Calculated properties

NaCdAsO4 (space group I-4) by r2SCAN meta-GGA → formation energy from the elements -1.5 eV/atom
Zr3Pd4Bi4 (space group I-42m) by DFT-LDA → formation energy from the elements -0.5 eV/atom
CaTl2SnSe4 (space group I-42m) by r2SCAN+rVV10 → formation energy from the elements -0.9 eV/atom
Sc3Co2PdAg3Zn3 (space group Imm2) by HSE06 hybrid DFT (remark: doubtful) → formation energy from the elements -0.4 eV/atom
WNbS2Se2 (space group R3m) by rev-vdW-DF2 (remark: doubtful: it includes the strain energy of another functional's geometry) → formation energy from the elements -0.9 eV/atom
Ni2CuAl (space group I4/mmm) by DFT-LDA → formation energy from the elements -0.4 eV/atom [measured: Ni2CuAl (alloy, Pm-3m): formation enthalpy = -155.6 kJ/mol (high-temperature direct reaction calorimetry)]
ordered Cd0.6Zn0.4S0.2Se0.8 (space group R3m) by HSE06 hybrid DFT → formation energy from the elements -0.8 eV/atom
Sc2SnP (space group R-3m) by LAK (remark: doubtful: it includes the strain energy of another functional's geometry) → formation energy from the elements -1.0 eV/atom
Ga2AlSb3 (space group Pmm2) by r2SCAN+rVV10 (remark: doubtful: it includes the strain energy of another functional's geometry) → formation energy from the elements -0.2 eV/atom
PbHg2MgTe3S (space group P1) by PET-MAD-S 1.6 (machine-learned potential) → formation energy from the elements -0.5 eV/atom
cubic perovskite BaSiO3 by DFT-LDA → formation energy from the elements -3.0 eV/atom [measured: BaSiO3 (P212121): formation enthalpy = -1623.6 kJ/mol, or -3.3655 eV/atom (298 K)]
ZnIn3PTeSe3 (space group P1) by HSE06 hybrid DFT → formation energy from the elements -0.6 eV/atom